First-principles data

With HSE, we obtain for ordered ZnS0.625Se0.375 (Pmm2) a calculated largest energy gap near the Fermi level of 2.631 eV and a calculated energy gap between occupied and unoccupied states of 2.631 eV.
Calculations on Zr2Pt3S5Se5 (P3m1) with SCAN+rVV10 yield a calculated largest energy gap near the Fermi level of 0.263 eV and a calculated energy gap between occupied and unoccupied states of 0.263 eV.
Calculations on open-framework elemental silicon (Si24) with revTPSS yield a calculated largest energy gap near the Fermi level of 0.472 eV and a calculated energy gap between occupied and unoccupied states of 0.472 eV. Experimentally, it has a band gap of 1.3 eV (open-framework Si24, quasidirect).
With GGA-PBEsol, we obtain for the neutral cadmium vacancy in CdKCO3F (P-6c2) (42-atom cell) a calculated largest energy gap near the Fermi level of 3.198 eV and a calculated energy gap between occupied and unoccupied states of 0.000 eV. Measurements on undoped CdKCO3F (P-6m2) find an optical gap of 5.11 eV (powder, diffuse reflectance).
Calculations on a neutral He interstitial in Eu2H3Br (P-3m1) (24-atom cell) with r2SCANh (remark: doubtful) yield a calculated largest energy gap near the Fermi level of 0.668 eV and a calculated energy gap between occupied and unoccupied states of 0.668 eV.
With HSE, we obtain for a substitutional gold impurity at the cadmium site (site 2 of 2) in Zn3Cd2MgSe6 (Cm) (1 in 6) a calculated largest energy gap near the Fermi level of 1.584 eV and a calculated energy gap between occupied and unoccupied states of 0.000 eV.
Calculations on a neutral Fr interstitial in FrSnBr3 (Pm-3m) (35-atom cell) with r²SCAN yield a calculated largest energy gap near the Fermi level of 1.120 eV and a calculated energy gap between occupied and unoccupied states of 0.000 eV.
Calculations on InGa4N5 (Cm) with SOGGA yield a calculated largest energy gap near the Fermi level of 0.975 eV and a calculated energy gap between occupied and unoccupied states of 0.975 eV. Experimentally, InGa4N5 (alloy, P63mc) has a band gap of 2.66 eV (film, 45 nm, band-edge photoluminescence peak).
Calculations on a substitutional silicon impurity at the oxygen site in scheelite zirconium orthogermanate (6.25% Si) with HISS+SOC yield a calculated largest energy gap near the Fermi level of 3.112 eV and a calculated energy gap between occupied and unoccupied states of 3.112 eV.
With OFR2, we obtain for ScIn6GaN8 (C2/m) a calculated largest energy gap near the Fermi level of 0.302 eV and a calculated energy gap between occupied and unoccupied states of 0.302 eV.
With HSE, we obtain for a neutral zinc-on-tellurium antisite (next to 3 Mg and 1 Zn) in Zn2MgSeTe2 (P3m1) (24-atom cell) a calculated largest energy gap near the Fermi level of 0.762 eV and a calculated energy gap between occupied and unoccupied states of 0.438 eV.
Calculations on ordered Mg0.2Zn0.8O (R3m) with GGA-PBEsol yield a calculated largest energy gap near the Fermi level of 0.926 eV and a calculated energy gap between occupied and unoccupied states of 0.926 eV. In the lab, Mg0.2Zn0.8O (alloy, wurtzite, P63mc) shows an optical gap of 3.75 eV (film, 300 K, nominal composition, Mg fraction 0.1725 by EDX, Tauc plot of absorption).
With optPBE-vdW, we obtain for a substitutional sulfur impurity at the oxygen site in VOF2 (vanadium(IV) oxyfluoride) (Pnn2) (1 in 8) (remark: doubtful) a calculated largest energy gap near the Fermi level of 0.658 eV.
With LC-ωPBE, we obtain for a substitutional tellurium impurity at the bromine site (site 1 of 2) in AuCs4Br3 (Cmmm) (1 in 12) (remark: doubtful: the run may have ended in a false, metastable or unconverged electronic or spin state) a calculated largest energy gap near the Fermi level of 4.189 eV, a calculated energy gap between occupied and unoccupied states of 0.000 eV and a maximum site-projected spin moment of 0.842 μ_B.
Calculations on a neutral Se vacancy (site 1 of 6) in Cd5ZnSe6 (P3m1) (36-atom cell) with DD-r2SCANH yield a calculated largest energy gap near the Fermi level of 1.907 eV and a calculated energy gap between occupied and unoccupied states of 1.907 eV.
With DD-r2SCANH, we obtain for Au3K3As2 (R-3m) a calculated largest energy gap near the Fermi level of 1.828 eV and a calculated energy gap between occupied and unoccupied states of 1.828 eV.
Calculations on Cd substituting for Cu in 2H-CuAlO2 (P63/mmc) (1 in 8) with SOGGA11-X yield a calculated largest energy gap near the Fermi level of 1.873 eV, a net spin magnetic moment per cell of 1 μ_B and a maximum site-projected spin moment of 0.210 μ_B.
With HSE, we obtain for Ge substituting for In in Rb2KInF6 (I4/m) (1 in 4) a calculated largest energy gap near the Fermi level of 5.260 eV, a calculated energy gap between occupied and unoccupied states of 1.542 eV, a net spin magnetic moment per cell of 1 μ_B and a maximum site-projected spin moment of 0.309 μ_B.
Calculations on a neutral arsenic-on-gallium antisite (site 4 of 6) in Ga3P2As (P3m1) (48-atom cell) with rSCAN yield a calculated largest energy gap near the Fermi level of 0.307 eV and a calculated energy gap between occupied and unoccupied states of 0.307 eV.
With HSE, we obtain for a neutral tellurium-on-zinc antisite (next to 4 S) in ordered Cd0.6Zn0.4S0.8Te0.2 (Imm2) (30-atom cell) a calculated largest energy gap near the Fermi level of 1.539 eV and a calculated energy gap between occupied and unoccupied states of 1.539 eV.
Calculations on N substituting for C (site 2 of 3) in GeSi5C5Sn (P3) (1 in 30) with HSE yield a calculated largest energy gap near the Fermi level of 2.365 eV and a calculated energy gap between occupied and unoccupied states of 0.000 eV.
With DD-r2SCANH, we obtain for a substitutional boron impurity at the silicon site (site 1 of 2) in two-layer pseudowollastonite (monocalcium silicate) (1 in 6) (remark: doubtful) a calculated largest energy gap near the Fermi level of 4.910 eV.
Calculations on a substitutional silver impurity at the magnesium site in MnMgRb2F6 (P4/mmm) (1 in 4) with DD-r2SCANH (remark: not the ground state) yield a calculated largest energy gap near the Fermi level of 5.345 eV, a calculated energy gap between occupied and unoccupied states of 1.418 eV, a net spin magnetic moment per cell of 19 μ_B and a maximum site-projected spin moment of 4.314 μ_B.
Calculations on the neutral oxygen vacancy (site 6 of 6) in Zn4CdMgO6 (Pm) (24-atom cell) with HISS yield a calculated largest energy gap near the Fermi level of 2.523 eV and a calculated energy gap between occupied and unoccupied states of 2.523 eV.
Calculations on P substituting for As (site 2 of 3) in InAl5N3As3 (Cm) (1 in 9) with r2SCAN50 yield a calculated largest energy gap near the Fermi level of 2.705 eV and a calculated energy gap between occupied and unoccupied states of 2.705 eV.
Calculations on BaLi2SiTe4 (I-42m) with DSH yield a calculated largest energy gap near the Fermi level of 1.779 eV and a calculated energy gap between occupied and unoccupied states of 1.779 eV.
With r²SCAN, we obtain for Sb substituting for Bi in Bi2O2Te (I4/mmm) (5.56% Sb) a calculated largest energy gap near the Fermi level of 0.369 eV and a calculated energy gap between occupied and unoccupied states of 0.369 eV.
Calculations on a neutral cadmium-on-mercury antisite in HgCd2SeTe2 (Cm) (36-atom cell) with GW (G₀W₀@r2SCAN) yield a calculated largest energy gap near the Fermi level of 0.726 eV and a calculated energy gap between occupied and unoccupied states of 0.726 eV.
With GGA-PBEsol, we obtain for Sr2CuSi2O7 (P-421m) (remark: doubtful) a calculated largest energy gap near the Fermi level of 2.193 eV.
With HSE, we obtain for pyrochlore gadolinium hafnate a calculated largest energy gap near the Fermi level of 4.860 eV, a calculated energy gap between occupied and unoccupied states of 4.860 eV and a maximum site-projected spin moment of 6.929 μ_B.
With GGA-PBEsol, we obtain for the neutral selenium vacancy (next to 1 Cd, 2 Mg and 1 Zn) in ordered Mg0.5Cd0.25Zn0.25Se (Cm) (32-atom cell) a calculated largest energy gap near the Fermi level of 1.323 eV and a calculated energy gap between occupied and unoccupied states of 1.323 eV.
Calculations on PbTi2Ba3O9 (P-3m1) with DD-PBE0 yield a calculated largest energy gap near the Fermi level of 3.471 eV and a calculated energy gap between occupied and unoccupied states of 3.471 eV.